Simulation summary

We ran DFT (r2SCAN) on C2 Ga1 V3 (P6$_3$/mmc, No. 194) and found that its Δa/a$_0$ in percent at a ΔV/V$_0$ of 1% is 0.33 and its linear strain along c (%) per 1% increase in volume is 0.34. When NiO2 (P63mc) (at 600 K) is calculated with r²SCAN+U+rVV10, the cutoff frequency for 50% of the phonon heat transport in 100 nm grains is 202 cm-1 and the cutoff frequency for 90% of the phonon heat transport in 100 nm grains is 391 cm-1. When BYF (BaY$_2$F$_8$) (P4/mmm, No. 123) is calculated with DFT (r2SCAN), the highest lattice vibrational frequency is 460 cm-1, the mean phonon frequency is 245 cm-1, the equivalent Debye temperature for the first phonon frequency moment is 470 K, the largest phonon DOS gap is 0 cm-1, the ZPVE is 45.6 meV atom⁻¹ and the heat capacity per unit mass at constant volume and 298 K is 0.515 kJ/(kg K). In the lab, BaY2F8 (C2/m) shows a Debye temperature of 389 K (calorimetric, from 1.5-25 K data, specific heat). We ran r²SCAN+rVV10 on ZrSeS (P3m1) and found that its Zr root mean square displacement (1D RMSD) at 0 K is 0.041 Å, its Se root mean square displacement (1D RMSD) at 0 K is 0.042 Å and its S root mean square displacement (1D RMSD) at 0 K is 0.050 Å. When Ca2MoO4 (Pbca) is calculated with r²SCAN+U, the Ca-projected mean phonon frequency is 222 cm-1, the Mo-projected mean phonon frequency is 244 cm-1 and the O-projected mean phonon frequency is 401 cm-1. When SrP (P-62m) is calculated with r²SCAN+rVV10 and r²SCAN, the electron Fröhlich parameter α$_e$ is 0.839, the E$_b$ (electron polaron) is 27 meV, the m*$_{pol}$ (electron) is 0.38 m₀, the Fröhlich electron-phonon coupling parameter for holes is 1.03, the hole-polaron binding energy E$_b$ is 32 meV and the polaron mass for holes is 0.74 m₀. When p-type carriers in ordered Mg$_{0.5}$Cd$_{0.5}$S (P$\bar{4}$m2, No. 115) is calculated with r²SCAN with spin–orbit coupling, the Seebeck coefficient at 300 K and a carrier concentration of 1e+18 cm⁻³ is 602 μV/K, the Seebeck coefficient at 300 K and a carrier concentration of 1e+19 cm⁻³ is 406 μV/K, the Seebeck coefficient at 300 K and a carrier concentration of 1e+20 cm⁻³ is 224 μV/K and the Seebeck coefficient at 300 K and a carrier concentration of 1e+21 cm⁻³ is 95 μV/K. We ran DFT (r2SCAN) on Cu3 Sb1 Se4 (I$\bar{4}$2m, No. 121) (remark: may be too low, without LO-TO splitting) and found that its highest lattice vibrational frequency is 213 cm-1. We ran DFT (r2SCAN) on Al6 Mg1 O10 (Cm, No. 8) (remark: signs depend on the cell's orientation) and found that its r$_{33}$^el is -0.03 pm/V, its r$_{13}$^el is -0.01 pm/V, its r$_{23}$^el is 0.00 pm/V, its r$_{11}$^el is 0.00 pm/V, its r$_{31}$^el is -0.01 pm/V and its r$_{51}$^el is -0.01 pm/V. We ran DFT (r2SCAN) on Ba3 Cu2 Mg2 P4 (P$\bar{3}$m1, No. 164) (at 300 K) and found that its cutoff frequency for 50% of the phonon heat transport in 100 nm grains is 76 cm-1 and its cutoff frequency for 90% of the phonon heat transport in 100 nm grains is 211 cm-1. When Ag2 Cd1 Ge1 S4 (I$\bar{4}$2m, No. 121) is calculated with DFT (r2SCAN), the Δa/a$_0$ in percent at a ΔV/V$_0$ of 1% is 0.34 and the linear strain along c (%) per 1% increase in volume is 0.33. When YSc2N3 (P-3m1) is calculated with r²SCAN with spin–orbit coupling (remark: The undoped crystal's own electrons and holes change the coefficient by 10 μV/K or more up to 10¹⁹ per cm³ at 600 K and up to 10²⁰ at 900 K, and the second set's often at heavier doping and lower temperature too. Those values, of which some even have their sign reversed, hang on the gap, and on giving electrons and holes the same relaxation time. r2SCAN usually makes a gap too narrow. HSE06 gives these bands a gap of 0.91 eV), the thermoelectric power of the undoped crystal at 300 K with density-of-states scattering is -241 μV/K, the thermoelectric power of the undoped crystal at 600 K with density-of-states scattering is -210 μV/K and the thermoelectric power of the undoped crystal at 900 K with density-of-states scattering is -173 μV/K. When Ag1 Ba1 S1 Te2 Y1 (Cmcm, No. 63) (at 300 K) is calculated with r²SCAN+rVV10, the wavenumber below which vibrational modes carry 50% of the heat current is 34 cm-1 and the wavenumber below which vibrational modes carry 90% of the heat current is 94 cm-1. We ran r²SCAN+rVV10 on arsenic selenide (As$_2$Se$_3$) (Pnma, No. 62) and found that its cell volume per atom is 24.9 Å³/atom. In experiments on As2Se3 (P21/c), the volume is 25.93 Å³/atom (diffraction). When Ca4As2S (I-42d) is calculated with DFT (r2SCAN), the Fröhlich electron-phonon coupling parameter for holes is 1.40, the hole-polaron binding energy E$_b$ is 41 meV, the polaron mass for holes is 0.73 m₀ and the mean longitudinal optical phonon energy is 29 meV. When Cd2 O1 S1 (Cm, No. 8) is calculated with DFT (r2SCAN) (remark: without LO-TO splitting), the maximum zone-center phonon frequency (no LO-TO splitting) is 442 cm-1. We ran PBEsol on HSE06 bands with spin–orbit coupling on negative charge carriers (e⁻) in cubic boron arsenide (remark: The power factor isn't converged with the carriers' mesh of wavevectors) and found that its total density-of-states effective mass at 300 K is 1.2 m₀, its band-edge effective density of states at T = 300 K is 3.2 ×10¹⁹ per cm³, its S (model, 1e18 cm⁻³, 300 K) is -440 μV/K, its PF_max (model, 300 K) is 200 μW/(cm K²), its electronic contribution to the dielectric constant is 8.80 and its static dielectric constant is 8.9. When electrons in Ca2SnTe3 (Immm) is calculated with HSE06 with spin–orbit coupling, the Seebeck coefficient at 300 K and a carrier concentration of 1e+18 cm⁻³ is -500 μV/K, the Seebeck coefficient at 300 K and a carrier concentration of 1e+19 cm⁻³ is -306 μV/K, the Seebeck coefficient at 300 K and a carrier concentration of 1e+20 cm⁻³ is -132 μV/K and the Seebeck coefficient at 300 K and a carrier concentration of 1e+21 cm⁻³ is -23 μV/K. We ran DFT (r2SCAN) on SrCeO3 (Pnma) and found that its highest longitudinal-optic (LO) polar mode frequency is 603 cm-1. We ran DFT (r2SCAN) on yttrium scandate (YScO$_3$) (R$\bar{3}$, No. 148) (at 300 K) and found that its median mean free path (MFP) of heat-conducting phonons is 83 nm, its median heat-carrier speed is 3.8 km/s and its median relaxation time of heat-carrying phonons is 16 ps. We ran DFT (r2SCAN) on B4 Ta3 (Immm, No. 71) and found that its average on-site harmonic force constant for tantalum is 337 N/m and its average on-site harmonic force constant for boron is 235 N/m. We ran HSE06 with spin–orbit coupling on p-type carriers in Al2 Bi1 Sb1 (I$\bar{4}$2d, No. 122) and found that its Seebeck coefficient at 900 K and a carrier concentration of 1e+18 cm⁻³ is 526 μV/K, its Seebeck coefficient at 900 K and a carrier concentration of 1e+19 cm⁻³ is 367 μV/K and its Seebeck coefficient at 900 K and a carrier concentration of 1e+20 cm⁻³ is 183 μV/K. We ran DFT (r2SCAN) on Fe1 N1 O1 (I4/mmm, No. 139) (at 300 K) and found that its κ$_L$ is 8.8 W/mK, its lattice thermal conductivity κ$_{pure}$ of isotopically pure material is 8.8 W/mK, its κ$_L$ at 100 nm grain size is 6.9 W/mK, its thermal diffusivity α (lattice only) is 2.8 mm²/s, its volumetric heat capacity at constant volume is 3.10 MJ/(m³ K) and its anharmonic phonon line width in % of frequency (heat-capacity-weighted average) is 4.3. When LTB (Li$_2$B$_4$O$_7$) (I4$_1$cd, No. 110) is calculated with DFT (r2SCAN), the formation energy from the elements is -2.59 eV atom⁻¹. In experiments on Li2B4O7 (I41cd), the formation enthalpy is -804 kcal/mol (298 K). We ran r²SCAN+rVV10 on manganese bismuth telluride (Bi$_2$MnTe$_4$) (R$\bar{3}$m, No. 166) and found that its average linear thermal expansivity at T = 300 K is 14.8 ×10⁻⁶ K⁻¹, its average linear thermal expansion coefficient between 300 and 1000 K is 15.0 ×10⁻⁶ K⁻¹, its Gruneisen constant at 300 K is 1.04, its isochoric temperature derivative of pressure at 300 K is 1.3 MPa/K, its zero-point volume expansion is 0.29 % of volume and its volume V at T = 300 K is 32.39 Å³/atom. Experiment gives it a volume of 31.69 Å³/atom (diffraction). When WMoTe2Se2 (P-6m2) (at 600 K) is calculated with r²SCAN+rVV10, the cubic force at classical thermal amplitudes (% of harmonic) is 19, the 4ph percentage of the scattering rate of heat-carrying modes is 6 and the percentage contribution of tunneling to thermal conductivity is 0.00. When 2H-molybdenum sulfide selenide is calculated with r²SCAN and r²SCAN+rVV10, the highest longitudinal-optic (LO) polar mode frequency is 442 cm-1. When p-type carriers in Ag2 Ga1 In1 S4 (I$\bar{4}$, No. 82) is calculated with HSE06 with spin–orbit coupling, the Seebeck coefficient at 300 K and a carrier concentration of 1e+18 cm⁻³ is 546 μV/K, the Seebeck coefficient at 300 K and a carrier concentration of 1e+19 cm⁻³ is 353 μV/K, the Seebeck coefficient at 300 K and a carrier concentration of 1e+20 cm⁻³ is 190 μV/K and the Seebeck coefficient at 300 K and a carrier concentration of 1e+21 cm⁻³ is 77 μV/K. When SrPtGe3 (I4mm) is calculated with PBEsol with spin–orbit coupling, the rms Fermi velocity is 0.74 ×10⁶ m/s, the Allen–Dynes logarithmically averaged phonon energy is 14 meV, the ħω̄_2 is 17 meV, the Eliashberg function moment 2∫ω α²F(ω) dω is 110 meV², the phonon energy at 50% of the integrated e-ph coupling strength λ is 14 meV and the energy of the highest-frequency phonon mode is 30 meV. We ran DFT (r2SCAN) on sodium peroxide (Na$_2$O$_2$) (P$\bar{6}$2m, No. 189) and found that its cell volume per atom is 12.1 Å³/atom. As measured, Na2O2 (P-62m) has a volume of 12.48 Å³/atom (diffraction). We ran r²SCAN with spin–orbit coupling on Ba3 Cr1 N3 (P6$_3$/m, No. 176) (remark: The undoped crystal's own electrons and holes change the coefficient by 10 μV/K or more up to 10²⁰ per cm³ at 300 K, up to 10²¹ at 600 K and up to 10²¹ at 900 K, and the second set's often at heavier doping and lower temperature too. Those values, of which some even have their sign reversed, hang on the overlap, and on giving electrons and holes the same relaxation time. r2SCAN can close a real gap. HSE06 gives these bands no gap) and found that its intrinsic S at 300 K is -14 μV/K, its intrinsic S at 600 K is -21 μV/K and its intrinsic S at 900 K is -29 μV/K. We ran r²SCAN and r²SCAN+rVV10 on Cd2 Hg1 S3 (Cmc2$_1$, No. 36) and found that its electronic contribution to the dielectric constant is 6.33, its ionic part of the relative permittivity is 5.09, its index of refraction (n) is 2.51, its n$_{max}$ − n$_{min}$ is 0.023, its optical reflectivity at photon energies below E$_g$ is 0.186 and its electronic polarizability α$_e$ is 23.1 Å³ per formula unit.